First-principles data

## ScRhTe (space group F-43m)
r2SCANh results
calculated band gap: 1.2 eV

## antimony arsenide (SbAs) (space group P63mc, hexagonal)
HSE06 results
calculated band gap: 1.9 eV
measured: SbAs (R3m): band gap = 0 eV (metallic, no gap)

## Cs6Ta5ReOCl4F30 (space group P1, triclinic)
DD-RSH-CAM with spin-orbit coupling results
calculated band gap: 6.0 eV

## barium aluminate (BaAl2O4) (space group P6322, hexagonal)
HSE06 results
calculated band gap: 5.6 eV
measured: BaAl2O4 (P63): optical gap = 6.5 eV (roughly, at 10 K, by ultraviolet excitation spectroscopy, on a powder)

## TaON (space group Pmn21)
HSE06 results
calculated band gap: 2.1 eV
measured: TaON (P21/c): band gap = 2.5 eV

## GeS2 (space group C2/c)
optB86b-vdW results
calculated band gap: 1.5 eV
measured: GeS2 (amorphous): optical gap = 3.2 eV (298 K, approximate)

## HfZrO4 (space group P-1)
HSE06 results
calculated band gap: 5.4 eV

## vaterite calcium carbonate (C2 model)
DD-r2SCANH results
calculated band gap: 9.4 eV